Calculated properties

Sc2TiIr5B2 [P4/mbm] by r2SCAN -> shear modulus 135 GPa, Young's modulus 344 GPa
monticellite (calcium magnesium orthosilicate) by r2SCAN0 -> volume 12 Å³ per atom; vs measured: volume 12.20 Å³/atom (diffraction)